Calculated properties

compound & symmetry & case & measured & theory & calculated energy gap [eV] \\
\hline
Pt3Ti & - & (111) slab, ~9 Å thick, outermost Pt replaced by Pd & - & WC & 0.0 \\
zinc-blende GaAs & F-43m & - & band gap 1.4 eV (300 K) & HSE06@PBE & 1.3 \\
HgZn3TeSe3 & Cm & - & - & revPBE & 0.5 \\
CdO3Zn2 & Cmc2_1 & - & - & DFT-PBE & 0.2 \\
GeS & R3m & (11-20) surface, 11.3 Å film & bulk GeS (orthorhombic layered alpha-GeS, Pnma): band gap 1.69 eV (0 K, optical absorption) & BLYP & 0.9 \\
1T-titanium ditelluride & P-3m1 & two-dimensional (2D) nanosheet, N = 2 layers & bulk TiTe2 (P-3m1): band gap 0 eV (metallic, no gap) & DFT (LDA) & 0.0 \\
ordered Cd0.5Zn0.5Te & P3m1 & - & - & DFT-PBE & 0.7 \\
Ga2InN3(100) slab & Cmc2_1 & 5.0 Å thick film & - & HSE06@PBE & 2.2 \\
AlCo2Pt(110) slab & Pmmm & 4.3 Å thick film & - & DFT-PBEsol & 0.0 \\
Mo & Im-3m & (110) surface, 8.8 Å film & bulk Mo (Im-3m): band gap 0 eV (a metal, no gap) & DFT-PBE & 0.0 \\
Ag2CuSn(100) slab & Pmn2_1 & 4.6 Å thick film & - & optB88-vdW & 0.0 \\
3C-silicon carbide(110) slab & F-43m & H-terminated 9.3 Å slab & bulk SiC (β (cubic, diamond-type), F-43m): band gap 2.2 eV & HSE06@PBE & 3.0 \\
AlAs2Ga2P & Imm2 & - & - & HSE06@PBE & 1.8 \\
α-quartz silica(0001) slab & - & 10.9 Å thick film & bulk SiO2 (quartz, P3121): band gap 9.0 eV (approximate) & HSE06@PBE & 5.8 \\
MgCd2ZnTe4 & Cm & (010) surface, 9.2 Å film & - & PW91 & 1.7 \\
O2PbSn(11-20) slab & R3m & 5.7 Å thick film & - & DFT-PBE & 1.1 \\